First-principles data

1T-Se2Ti [P-3m1, No. 164] by PBE+D3(BJ) => V/N 20.5 Å³/atom [expt.: volume 21.80 Å³/atom (diffraction)]
Ba2O6PbSn [P4/mmm, No. 123], +0.5% biaxial strain in the (001) plane by SevenNet-l3i5 (machine-learned potential) => V/N 15.7 Å³/atom